DFT-r2SCAN run on V2CSi (Pmmn), P = 3 GPa finished: mean atomic volume = 11.6 Å3/atom
PET-OMat-S (machine-learned potential) run on ZrSiC2 (R3m) finished: mean atomic volume = 13.6 Å3/atom
PET-MAD-S 1.6 (machine-learned potential) run on zinc blende mercury(II) selenide (F-43m) finished: mean atomic volume = 29.8 Å3/atom [measured: volume = 28.07 Å³/atom (diffraction)]
DFT-PBE run on Cs2SnPbCl6 (P4/mmm), +1% biaxial strain in the (001) plane finished: mean atomic volume = 36.4 Å3/atom